First-principles data

Formula & Symmetry & System & Functional & Remark & Result & expt. \\
\hline
FeAl6 & Cmcm & - & MS2 & - & electronic density of states near the Fermi level (within about 0.4 eV) 0.319 states/eV per atom & - \\
monoclinic C5 Ge1 Si5 Sn1 & Cm, #8 & under biaxial strain of -2% in the (001) plane & GFN1-xTB (tight binding) & - & electronic density of states near the Fermi level (within about 0.4 eV) 0.179 states/eV per atom & - \\
trigonal Re2 Se1 Ta2 Te7 & P3m1, #156 & - & r2SCAN & - & electronic density of states near the Fermi level (within about 0.4 eV) 0.651 states/eV per atom & - \\
trigonal Al2 C2 Hf3 Ti1 & P-3m1, #164 & ordered, space group P-3m1, 0% unlike pairs & r2SCAN & - & electronic density of states near the Fermi level (within about 0.4 eV) 0.315 states/eV per atom; E − E(P3m1 ordering) 1.387 meV atom⁻¹ & - \\
orthorhombic Hf1 Nb1 Si8 Ti2 & Amm2, #38 & under biaxial strain of +4.5% in the (001) plane & WC & - & electronic density of states near the Fermi level (within about 0.4 eV) 0.375 states/eV per atom & - \\
orthorhombic O8 Ti3 V1 & C222, #21 & uniaxial [100] strain of -2% & PBE & doubtful & electronic density of states near the Fermi level (within about 0.4 eV) 0.274 states/eV per atom; spin polarisation in the vicinity of the Fermi level 91.32 % & - \\
tetragonal Al8 Lu1 Mn4 & I4/mmm, #139 & - & PBEsol & - & electronic density of states near the Fermi level (within about 0.4 eV) 0.656 states/eV per atom & - \\
monoclinic As2 Nb3 P4 Ta3 & Cm, #8 & under biaxial strain of -3% in the (001) plane & PBE & - & electronic density of states near the Fermi level (within about 0.4 eV) 0.212 states/eV per atom; E_strain 28.37 meV atom⁻¹; average in-plane stress (tensile positive) -9.426 GPa & - \\
orthorhombic Co12 Nb1 Ti3 & Cmmm, #65 & - & TPSS & - & electronic density of states near the Fermi level (within about 0.4 eV) 1.156 states/eV per atom & - \\
orthorhombic C2 Nb1 Ta1 & Ama2, #40 & - & LDA & - & electronic density of states near the Fermi level (within about 0.4 eV) 0.744 states/eV per atom & - \\
Sr3Ru2O7 & I4/mmm & - & PBE & - & electronic density of states near the Fermi level (within about 0.4 eV) 0.388 states/eV per atom; spin polarisation in the vicinity of the Fermi level -28.69 % & - \\
monoclinic Co1 Ir7 Sc4 & C2/m, #12 & uniaxial [001] strain of +1.6% & PBEsol & - & electronic density of states near the Fermi level (within about 0.4 eV) 0.852 states/eV per atom; E_strain 3.727 meV atom⁻¹; σ (uniaxial, tension positive) 4.687 GPa & - \\
orthorhombic molybdenum hemicarbide & - & +3% strain along [100], no Poisson relaxation & PBE & - & electronic density of states near the Fermi level (within about 0.4 eV) 0.632 states/eV per atom; E_strain 13.90 meV atom⁻¹; σ (uniaxial, tension positive) 12.20 GPa & - \\
triclinic Pb11 Si1 & P1, #1 & - & rev-vdW-DF2 & doubtful & electronic density of states near the Fermi level (within about 0.4 eV) 0.438 states/eV per atom & - \\
hexagonal C1 In1 Sc1 Ta1 & P-6m2, #187 & ordered, space group P-6m2, 33% unlike pairs & RPBE & - & electronic density of states near the Fermi level (within about 0.4 eV) 0.366 states/eV per atom & - \\
trigonal I1 N1 Sb4 & P3m1, #156 & - & LDA & - & electronic density of states near the Fermi level (within about 0.4 eV) 0.388 states/eV per atom & - \\
tetragonal Al1 Co2 Ta1 & P4/mmm, #123 & spin-polarized, FM & PBE & - & electronic density of states near the Fermi level (within about 0.4 eV) 0.695 states/eV per atom; spin polarisation in the vicinity of the Fermi level 15.29 %; max. atomic spin moment m_s 0.808 Bohr magnetons & Al1 Co2 Ta1 (Fm-3m): ordered moment 0.75 μB (for Co) \\
rhombohedral La1 Mg2 Ni9 & R-3m, #166 & under biaxial strain of +1% in the (0001) plane & r²SCAN+rVV10 & - & electronic density of states near the Fermi level (within about 0.4 eV) 0.853 states/eV per atom; spin polarisation in the vicinity of the Fermi level -46.09 %; max. atomic spin moment m_s 0.422 Bohr magnetons & - \\
orthorhombic Mo1 O6 Te1 & Pmn2_1, #31 & - & rev-vdW-DF2 & doubtful & electronic density of states near the Fermi level (within about 0.4 eV) 0.171 states/eV per atom & - \\
hexagonal Nb1 S8 W3 & P-6m2, #187 & at p = 1.5 GPa & PBE+D3(BJ) & doubtful & electronic density of states near the Fermi level (within about 0.4 eV) 0.186 states/eV per atom & - \\
monoclinic C6 Cr1 Ta3 V2 & C2/m, #12 & - & PBEsol & - & electronic density of states near the Fermi level (within about 0.4 eV) 0.469 states/eV per atom; spin polarisation in the vicinity of the Fermi level 12.00 %; max. atomic spin moment m_s 1.388 Bohr magnetons & - \\
monoclinic Co1 Hg2 Mg1 O4 & Cm, #8 & with the lattice vectors of MgCd2CoO4 & PBEsol & - & electronic density of states near the Fermi level (within about 0.4 eV) 0.420 states/eV per atom; max. atomic spin moment m_s 2.186 Bohr magnetons & - \\
monoclinic Hf1 N6 Nb1 Zr4 & Cm, #8 & under biaxial strain of +1.5% in the (001) plane & r2SCAN & - & electronic density of states near the Fermi level (within about 0.4 eV) 0.352 states/eV per atom; E_strain 8.490 meV atom⁻¹; average in-plane stress (tensile positive) 7.914 GPa & - \\
hexagonal cobalt monoaluminide & P6_3/mmc, #194 & spin-polarized, FM & LDA & - & electronic density of states near the Fermi level (within about 0.4 eV) 0.858 states/eV per atom; spin polarisation in the vicinity of the Fermi level -25.02 %; max. atomic spin moment m_s 0.524 Bohr magnetons & - \\
trigonal C1 N5 Nb5 Zr1 & P3m1, #156 & uniaxial [11-20] strain of +3% & PBE & - & electronic density of states near the Fermi level (within about 0.4 eV) 0.299 states/eV per atom & - \\
Nb3CS2 & P-3m1 & at 12 GPa & PBE & - & electronic density of states near the Fermi level (within about 0.4 eV) 0.653 states/eV per atom & - \\
cubic Co5 Cu1 S8 & F-43m, #216 & +1% biaxial strain in (111), no Poisson relaxation & PBEsol & - & electronic density of states near the Fermi level (within about 0.4 eV) 0.574 states/eV per atom; E_strain 2.602 meV atom⁻¹; average in-plane stress (tensile positive) 2.996 GPa & - \\
Ag5InAsO6 & P312 & - & PBEsol & - & electronic density of states near the Fermi level (within about 0.4 eV) 0.137 states/eV per atom & - \\
Ti2TaNb3N6 & Cm & -2.4% biaxial strain in the (100) plane & PBE & doubtful: the average over energy may be far from the value at the Fermi level itself, and can even change the other way & electronic density of states near the Fermi level (within about 0.4 eV) 0.423 states/eV per atom & - \\
trigonal Cu6 Se5 Te1 & P3m1, #156 & under biaxial strain of -1% in the (0001) plane & LDA & doubtful: the k-mesh, or the interpolation on it, may be too coarse & electronic density of states near the Fermi level (within about 0.4 eV) 0.348 states/eV per atom & - \\
rhombohedral elemental bismuth & - & - & vdW-DF-C09 & doubtful & electronic density of states near the Fermi level (within about 0.4 eV) 0.187 states/eV per atom & - \\
α-Ti3C2Si & - & - & PBE & - & electronic density of states near the Fermi level (within about 0.4 eV) 0.313 states/eV per atom & - \\